Simulation summary

DFT-r2SCAN predicts that trigonal Na2TeF6 (P312) has a volume of 14.8 Å³ per atom.
r2SCAN+D3(BJ) predicts that orthorhombic Sc4SnGeN (Cmcm) has a volume of 19.1 Å³ per atom.
PET-OMat-S+D3(BJ) (machine-learned potential) predicts that triclinic Cu4In4TeSe3S4 (P1) has a volume of 23.1 Å³ per atom.
DFT-PBEsol predicts that Pd5Se2 (C2/c) has a volume of 15.8 Å³ per atom.
MACE-MPA-0 (machine-learned potential) predicts that SrCa3Rh2Ag2N2 (Fmmm) has a volume of 20.1 Å³ per atom.
SOGGA gives orthorhombic Mn3ReAl2 (Amm2) a volume of 12.0 Å³ per atom.
PET-OMat-S (machine-learned potential) gives orthorhombic SiGeC2 (Pmn2_1) a volume of 11.8 Å³ per atom.
DFT-PBEsol predicts that tetragonal Sc2CoSi2 (P4/mbm) has a volume of 15.4 Å³ per atom.
DFT (LDA) predicts that InSbS (C2/m) has a volume of 27.6 Å³ per atom.
DFT-r2SCAN predicts that tetragonal PbHg3Se4 (I-42m) has a volume of 32.0 Å³ per atom.
DFT-PBEsol predicts that orthorhombic FeCo3B4 (Cmc2_1) has a volume of 7.6 Å³ per atom.
DFT-r2SCAN predicts that NbMo4 (Fmmm) has a volume of 16.1 Å³ per atom.
DFT (LDA) gives zircon-type ScAsO4 (I41/amd) a volume of 11.2 Å³ per atom.
r2SCAN+rVV10 predicts that tetragonal TiNiSi2 (P4/nmm) has a volume of 13.1 Å³ per atom.
DFT-HSE06 predicts that monoclinic double perovskite Sr2ScNbO6 has a volume of 13.0 Å³ per atom.
SevenNet-l3i5 (machine-learned potential) predicts that tetragonal Zr2TaSi2 (P4/mbm) has a volume of 17.7 Å³ per atom.
r2SCAN+SOC gives BaLaSb (I4/mmm) a volume of 38.7 Å³ per atom.
PET-OMat-S (machine-learned potential) gives tetragonal Mn4Fe2PtNi3 (P4mm) a volume of 11.9 Å³ per atom.
PET-OMat-S (machine-learned potential) predicts that orthorhombic ScZr2In3 (Cmmm) has a volume of 22.3 Å³ per atom.
DFT-r2SCAN predicts that orthorhombic AgCd2InSe4 (Fmm2) has a volume of 28.5 Å³ per atom.
DFT-r2SCAN predicts that tetragonal Au2Cu (I4/mmm) has a volume of 15.6 Å³ per atom.
PET-OMat-S (machine-learned potential) predicts that monoclinic Y6Zn3Si2Ge (C2/m) has a volume of 22.2 Å³ per atom.
r2SCAN+rVV10 predicts that trigonal PbAl2ZrO6 (P-3m1) has a volume of 12.1 Å³ per atom.
r2SCAN+D3(BJ) predicts that rhombohedral lithium hexachloroiridate(IV) (R-3) has a volume of 20.3 Å³ per atom.
DFT-HSE06 predicts that Na4CdHgSn2Se8 (P-42m) has a volume of 25.8 Å³ per atom.
DFT (LDA) gives SrS6 (C2/c) a volume of 22.3 Å³ per atom.
MACE-MPA-0 (machine-learned potential) predicts that In2Au2Sn (P-3m1) has a volume of 24.7 Å³ per atom.
DFT-PBEsol predicts that tetragonal Ba2SrMnSO5 (I4mm) has a volume of 17.4 Å³ per atom.
DFT-r2SCAN gives orthorhombic CdHg4Te5 (Imm2) a volume of 35.5 Å³ per atom.
PET-OMAD-S (machine-learned potential) gives SbRh3 (Pm-3m) a volume of 14.9 Å³ per atom.
Experimentally, SiO2 (P212121) has a volume of 15.57 Å³/atom (diffraction). PET-OMat-S (machine-learned potential) gives orthorhombic silica (P2_12_12_1) a volume of 15.3 Å³ per atom.
DFT-PBEsol predicts that monoclinic Ni3AuPb6 (C2/m) has a volume of 22.0 Å³ per atom.